Calculated properties

WC run on YTaO4 [P21], +2% biaxial strain in the (001) plane finished: orientationally averaged effective hole mass (harmonic average) = 2.377 m_0
PBEsol run on ordered GeSe0.875Te0.125 [No. 12] finished: E_f = -0.22 eV per atom
PBE run on Hf2SrBaS6 [No. 187], lattice parameters set to BaSrTi2S6 values finished: theoretical energy band gap = 0.00 eV
revPBE run on Zr6AlSiC4 [P-6m2] finished: density of states N(E) averaged over approximately E_F ± 0.4 eV = 0.297 states/eV per atom
MACE-MPA-0 (machine-learned potential) run on Cu5Mg3S7Se [No. 156] finished: bulk elastic modulus = 60 GPa
r²SCAN run on Sn2ZrNbO8 [No. 115] (remark: doubtful) finished: density of states N(E) averaged over approximately E_F ± 0.4 eV = 0.252 states/eV per atom
r²SCAN run on cubic BaSnO3 [Pm-3m], +1.5% biaxial strain in the (111) plane finished: theoretical energy band gap = 1.24 eV; vs lab value: unstrained BaSnO3 (perovskite, Pm-3m): band gap = 3.1 eV
LDA run on B2NP [P3m1] finished: C33 = 684.1 GPa, C44 = 177.6 GPa
PBEsol run on NbC [No. 216] finished: density = 6.306 g/cm3, average nearest-neighbor distance = 2.078 angstrom, lattice parameter along the a axis = 4.799 angstrom, minimum pair distance r_min around Nb sites = 2.078 angstrom; vs lab value: NbC (Fm-3m): density = 7.78 g/cm³ (theoretical density)
PBEsol run on AuPbO2 [P63/mmc], +1.6% uniaxial strain along [0001], other dimensions held finished: theoretical energy band gap = 0.00 eV
r²SCAN run on Zn2Mg5O7 [No. 12], uniaxially strained by +3% along [010] finished: lattice parameter along the a axis = 9.383 angstrom, b-axis length = 4.347 angstrom, c-axis lattice parameter = 6.621 angstrom, density = 4.524 g/cm3, average nearest-neighbor distance = 2.085 angstrom, shortest bond length from O to its first coordination sphere = 2.079 angstrom
r²SCAN run on IrMn4Li7O12 [No. 5] finished: net spin moment = 0.58 Bohr magnetons per atom
MACE-MPA-0 (machine-learned potential) run on In2CdGeO6 [No. 187] finished: average volume per atom = 13.8 Å³ per atom
GW (G0W0 from PBE) run on ordered Cd0.25Zn0.75O [No. 156] finished: theoretical energy band gap = 0.81 eV; vs lab value: Cd0.25Zn0.75O (alloy, P63mc): band gap = 2.46 eV (film, near-band-edge luminescence)
PBE0@PBE run on Hf2ZrSr3O9 [No. 123], (001) biaxial strain, ε = +3% finished: theoretical lowest direct bandgap = 6.207 eV
MACE-MPA-0 (machine-learned potential) run on AlCuCo6 [No. 123] finished: E_f = -0.03 eV per atom
revPBE+D3(BJ) run on AgRbO [No. 129] finished: average volume per atom = 25.9 Å³ per atom; vs lab value: AgRbO (I-4m2): volume = 24.55 Å³/atom (diffraction)
PBEsol run on ordered PbS0.875Se0.125 [No. 10], (001) biaxial strain, ε = +1.5% (remark: doubtful: the gap is so narrow that the bands may be crossed or inverted) finished: theoretical energy band gap = 0.03 eV
vdW-DF-cx run on CsGeFI2 [No. 6] finished: theoretical lowest direct bandgap = 0.946 eV
MACE-MPA-0 (machine-learned potential) run on InAl4Sb5 [R3m] finished: C44 = 19.85 GPa, Poisson's ratio ν_H in the Hill approximation = 0.298, empirically estimated Vickers hardness = 3.442 GPa, longitudinal acoustic velocity (polycrystalline average) = 4.223 km/s, isotropic aggregate V_S = 2.264 km/s, θ_D^el = 239.5 K
PET-OMAD-S (machine-learned potential) run on ordered Sn0.1Si0.4Ge0.5 [No. 44] finished: average volume per atom = 22.5 Å³ per atom
optB86b-vdW run on GeSb2Se2Te2 [No. 119] finished: E_f = -0.07 eV per atom
PET-OMat-S+D3(BJ) (machine-learned potential) run on GaInO3 [No. 8], +3.6% (001) biaxial strain, out-of-plane dimension fixed finished: elastic strain energy = 24.71 meV atom⁻¹, average in-plane stress (tensile positive) = 8.504 GPa
LDA run on Zn3Cd2S3Se2 [No. 160] finished: orientationally averaged effective hole mass (harmonic average) = 0.291 m_0
PBE run on MoN [No. 194], (0001) biaxial strain, ε = -3% finished: average volume per atom = 9.6 Å³ per atom; vs lab value: unstrained MoN (P63mc): volume = 10.01 Å³/atom (diffraction)
PBEsol run on kyawthuite (BiSbO4), (001) biaxial strain, ε = -1% finished: min. optical phonon freq. at Γ (imag. as negative) = 60.89 1/cm, one-third of the trace of the high-frequency dielectric tensor = 5.550, n_avg (long-wavelength limit, mean over directions) = 2.356
PBEsol run on Zn2MgO3 [No. 164], +4.5% (0001) biaxial strain, out-of-plane dimension fixed finished: min. optical phonon freq. at Γ (imag. as negative) = 92.61 1/cm, one-third of the trace of the high-frequency dielectric tensor = 4.822
HSE06@PBE run on SnRbCsBr2Cl4 [No. 119] finished: theoretical lowest direct bandgap = 3.181 eV
PBE run on α-quartz SiO2 [No. 154], (0001) biaxial strain, ε = -0.5% (remark: doubtful) finished: orientationally averaged effective hole mass (harmonic average) = 3.443 m_0
RPBE+D3 run on AlB5N6 [P-6m2] (remark: doubtful: it includes the strain energy of another functional's geometry) finished: E_f = -0.62 eV per atom
PET-OMat-S (machine-learned potential) run on Co2FeSe4 [No. 12] finished: average volume per atom = 16.9 Å³ per atom
PBE+U run on Sn3CoKO8 [No. 8] finished: maximum local spin moment = 0.000 μ_B